First-principles data

DD-RSH-CAM predicts that diopside (CaMgSi2O6) in C2/c has a computed band gap of 9.2 eV. HSE06+D3 gives GaSnS3 in P-3m1 a computed band gap of 1.5 eV. HSE06 hybrid DFT gives Nd2Hf2O7 pyrochlore (remark: 4f levels left out) a computed band gap of 5.5 eV. In the lab, Nd2Hf2O7 (Fd-3m) shows a band gap of 5.0 eV (single crystal, ultraviolet absorption). HSE06 hybrid DFT gives orthorhombic Cs2TlCuVTe4 in Pna21, No. 33 a computed band gap of 1.3 eV.